formula; symmetry; theory; volume per atom [Å³/atom]; lab value
Fe3O4; #74; r²SCAN+U; 10.7; Fe3O4 (Fd-3m): volume 10.56 Å³/atom (diffraction)